Simulation summary

## trigonal Ge1 Se2 (P-3m1, no. 164), freestanding sheet, 1 monolayer
PBE+D3(BJ) results
E_vac − EF: 5.53 eV

## In2Ga2PAs3 (C2)
HSE06 hybrid DFT results
calculated energy band gap: 0.79 eV

## α-ZrSi, neutral C in an interstitial position, 32-atom supercell
DFT-LDA results
density of states N(E) averaged over approximately EF ± 0.4 eV: 0.330 states/eV per atom

## orthorhombic Al2 B1 Ga1 N1 P3 (Amm2, no. 38), Si replacing N, site fraction 1/4
DFT (PBE) results
remark: doubtful: it includes the strain energy of another functional's geometry
substitution energy E_sub: 2.96 eV

## Y2TaNbO8 (C2)
MACE-MPA-0 (machine-learned potential) results
volume per atom: 12.8 Å^3/atom

## 4H-Cu (P63/mmc), (0001) surface, 18.7 Å film
PBEsol+D3(BJ) results
density of states N(E) averaged over approximately EF ± 0.2 eV: 0.318 states/eV per atom

## orthorhombic Ge2 Si2 Ti3 V1 (Pmmm, no. 47), Al replacing Ge, (001) biaxial strain ε∥ = -1.6% (ordered-cell indexing), 25% Al
DFT (PBE) results
lattice constant a: 3.532 Å
cell parameter along the b axis: 4.399 Å
c-axis lattice parameter: 7.697 Å
average distance from the dopant site to its 12 nearest neighbors: 2.788 Å
ΔV/V (per-atom volumes): 0.809 %

## rhombohedral Bi2 O6 Sc1 Ti1 (R3, no. 146)
DFT (PBEsol) results
volume per atom: 12.7 Å^3/atom

## rock-salt SnTe (Fm-3m, no. 225)
DFT (PBE) results
G_Hill: 28.15 GPa
isotropic Young's modulus in the Voigt–Reuss–Hill (VRH) scheme: 68.86 GPa
c11: 117.6 GPa
c12: 3.36 GPa
c44: 16.78 GPa
Hill-averaged Poisson ratio: 0.223
measured: shear modulus = 19.7 GPa (ultrasonic pulse echo), Young's modulus = 51.2 GPa (ultrasonic pulse echo), C11 = 109.3 GPa (298 K), C12 = 7.5 GPa (298 K), C44 = 11.72 GPa (298 K), Poisson's ratio = 0.267 (isotropic average of measured elastic constants)

## monoclinic Na2CO3
DFT (PBEsol) results
average high-frequency dielectric constant: 2.376
orientationally averaged refractive index in the long-wavelength limit: 1.542
measured: refractive index = 1.535 (powder)

## (001) orthorhombic Ag2 Cd1 surface (Immm, no. 71), film thickness 4.5 Å
DFT (PBE) results
average nearest-neighbor distance: 2.927 Å
vertical distance between the film's topmost and bottommost nuclei: 2.914 Å
min. internuclear distance: 2.914 Å

## orthorhombic Al1 Fe2 Mn1 (Immm, no. 71), biaxial ε∥ = +0.75% in (100) ∥ {110}_cubic
LAK results
remark: doubtful: the moment doesn't fit the electron count, so bands are partly filled on this k-mesh
calculated HOMO-LUMO gap: 0.000 eV